Computed values

With r2SCAN, we obtain for Sm2MgGe2 (space group P4/mbm) a pressure dependence ∂ν_i/∂P of the highest-frequency vibration of 4.1 cm-1/GPa, a mode gamma of the highest-energy phonon of 1.30, a lowest Grüneisen parameter among modes from 50 cm-1 upward of 0.8 and a B of 74 GPa. Calculations on Heusler AlNi2Ta with r2SCAN yield a pressure dependence ∂ν_i/∂P of the highest-frequency vibration of 2.7 cm-1/GPa, a mode gamma of the highest-energy phonon of 1.84, a lowest Grüneisen parameter among modes from 50 cm-1 upward of 1.84 and a B of 210 GPa. With r2SCAN, we obtain for defect chalcopyrite manganese selenogallate a pressure dependence ∂ν_i/∂P of the highest-frequency vibration of 6.9 cm-1/GPa, a mode gamma of the highest-energy phonon of 1.08, a lowest Grüneisen parameter among modes from 50 cm-1 upward of 0.0 and a B of 39 GPa. Experiment gives it a bulk modulus of 44 GPa (low-pressure tetragonal phase, high-pressure X-ray diffraction). Calculations on O4TaV (space group I41md) with r2SCAN+U yield a pressure dependence ∂ν_i/∂P of the highest-frequency vibration of 4.4 cm-1/GPa, a mode gamma of the highest-energy phonon of 1.20, a lowest Grüneisen parameter among modes from 50 cm-1 upward of -5.4 and a B of 232 GPa. With r2SCAN, we obtain for L10 CoNi (space group P4/mmm) a pressure dependence ∂ν_i/∂P of the highest-frequency vibration of 2.7 cm-1/GPa, a mode gamma of the highest-energy phonon of 2.20, a lowest Grüneisen parameter among modes from 50 cm-1 upward of 2.09 and a B of 222 GPa. With r2SCAN, we obtain for CrNbN (space group P4/nmm) a pressure dependence ∂ν_i/∂P of the highest-frequency vibration of 3.3 cm-1/GPa, a mode gamma of the highest-energy phonon of 1.33, a lowest Grüneisen parameter among modes from 50 cm-1 upward of 0.52 and a B of 224 GPa. Calculations on GeSnTe2 (space group Pm) with r2SCAN+rVV10 yield a pressure dependence ∂ν_i/∂P of the highest-frequency vibration of -6.7 cm-1/GPa, a mode gamma of the highest-energy phonon of -1.60, a lowest Grüneisen parameter among modes from 50 cm-1 upward of -2.7 and a B of 34 GPa. With r2SCAN, we obtain for BaNi2Si2 (space group Cmcm) a pressure dependence ∂ν_i/∂P of the highest-frequency vibration of 4.4 cm-1/GPa, a mode gamma of the highest-energy phonon of 0.70, a lowest Grüneisen parameter among modes from 50 cm-1 upward of 0.68 and a B of 66 GPa.